Computed values

Calculations on rock salt rubidium iodide with optB88-vdW yield a bulk modulus B0 of 12 GPa. In experiments on it, the bulk modulus is 10.8 GPa (298 K, compressibility).
Calculations on CaMg2Bi2 in No. 164 with DFT (r2SCAN) yield a calculated smallest direct gap of 1.13 eV.
With PBEsol, Reuss's bound, as under hydrostatic pressure, we obtain for YBCO (Ba2YCu3O7) a bulk modulus B0 of 128 GPa. When Ba2YCu3O7 (Pmmm) is measured, the bulk modulus is 70.8 GPa (295 K, bulk YBCO with microcracks).
With rev-vdW-DF2, we obtain for HoVO4 in I41/amd a bulk modulus B0 of 141 GPa. When it is measured, the bulk modulus is 143 GPa (powder, high-pressure X-ray diffraction in argon).
Calculations on trirutile magnesium tantalate with revPBE yield a high-frequency dielectric constant of 5.04.
Calculations on palladium thiophosphate (Pd3P2S8) in No. 164 with rev-vdW-DF2 yield an average volume per atom of 23.0 Å3/atom. Experiment gives it a volume of 22.54 Å³/atom (diffraction).
With r2SCAN0, we obtain for TiBr2 in P-3m1 a calculated smallest direct gap of 4.18 eV.
Calculations on 1T-zirconium diselenide in No. 164 (lattice parameters and atomic positions from r2SCAN+rVV10) with CAM-B3LYP yield a calculated smallest direct gap of 4.32 eV. When it is measured, the smallest direct gap is 1.61 eV.
Calculations on zinc arsenide (Zn3As2) in No. 137 with hybrid DFT (HSE06) yield an average volume per atom of 20.8 Å3/atom. When it is measured, the volume is 20.33 Å³/atom (diffraction).
With PBE0, we obtain for fcc platinum a magnetization M of 0.53 μB/atom.
Calculations on Ru2VGe in No. 225 with optB86b-vdW yield a μ_spin(V) of 0.96 μ_B.
With HSE06+D3, we obtain for anatase (titanium dioxide) a formation energy from the elements of -3.19 eV/atom. In experiments on it, the formation enthalpy is -941.4 kJ/mol (anatase, 298 K).
With vdW-DF3-opt2, we obtain for full-Heusler Ni2HfSn in Fm-3m an average volume per atom of 15.1 Å3/atom. Experimentally, it has a volume of 15.19 Å³/atom (diffraction).
With B3LYP, we obtain for disodium octaborate (Na2B8O13) in No. 14 a calculated smallest direct gap of 7.37 eV.
With vdW-DF3-opt2, we obtain for alpha-quartz-type gallium arsenate a formation energy from the elements of -1.58 eV/atom. Experimentally, it has a formation enthalpy of -240.6 kcal/mol (298 K).
With PBE0, we obtain for HoRh2 in Fd-3m a formation energy from the elements of -0.90 eV/atom.
Calculations on perovskite europium manganite with PBEsol, Reuss's bound at 300 K, on the crystal relaxed again in that yield a bulk modulus B0 of 163 GPa. In experiments on EuMnO3 (Pnma), the bulk modulus is 170 GPa (orthorhombic perovskite, 300 K, synchrotron powder XRD in diamond anvil cell).
Calculations on cubic cobalt(II) oxide in No. 225 with PBE+U (remark: the mean of the levels into which its lower symmetry splits it) yield a zone-center LO phonon frequency of 522 1/cm. As measured, CoO (Fm-3m) has a zone-centre LO phonon of 520 cm⁻¹ (rock-salt, neutron scattering).
Calculations on Heusler Co2FeSi with B3LYP yield a cell parameter a of 5.677 Å. When it is measured, a = 5.64 Å (L2_1 Heusler, powder X-ray diffraction).
Calculations on rock salt lithium chloride with rVV10 yield a P-wave velocity of 5.62 km s⁻¹, a S-wave velocity VS of 3.29 km s⁻¹ and a characteristic Debye temperature Θ of 424 K. In the lab, LiCl (Fm-3m) shows a longitudinal speed of sound of 5.256 km/s (rock salt, 295 K, Hill average of single-crystal constants, ultrasonic pulse), a transverse speed of sound of 3.058 km/s (NaCl structure, polycrystal, derived from elastic constants and density, VRH average) and a Debye temperature of 422 K.
With r2SCAN+rVV10, we obtain for NaVSi2O6 in No. 15 a cell parameter a of 9.623 Å, a cell length b of 8.670 Å, a c lattice constant of 5.274 Å and a β angle of 106.39 degrees. Experiment gives it a = 9.634, b = 8.741, c = 5.296 Å (on the paper's own axes).
With PBE+U, we obtain for yttrium iron garnet (YIG) a total (electronic + ionic) dielectric constant of 19.7. When Y3Fe5O12 (Ia-3d) is measured, the static permittivity is 15 (garnet, ceramic).
With SCAN, we obtain for C15 HfV2 in No. 227 (remark: in its own antiferromagnetic order) a magnetization M of 0.00 μB/atom.
Calculations on Ba3InS4Cl in No. 140 with LAK yield an average volume per atom of 29.3 Å3/atom. Measurements on Ba3InS4Cl (I4/mcm) find a volume of 27.93 Å³/atom (296 K, diffraction).